Calculated properties

monoclinic PbCd₄S₅ (C2/m, monoclinic); DFT-r2SCAN; cell volume per atom 21.4 A^3/atom
LuGe2NbO8 (I-4m2); SevenNet-l3i5 (machine-learned potential); cell volume per atom 12.0 A^3/atom
monoclinic ordered In₀.₇₅Ga₀.₂₅As (Pm, monoclinic); DFT-PBEsol; cell volume per atom 26.8 A^3/atom
tetragonal silica (I4̄, tetragonal); Tersoff (force field); cell volume per atom 16.7 A^3/atom [experiment: SiO2 (P3221): volume 12.54 Å³/atom (diffraction)]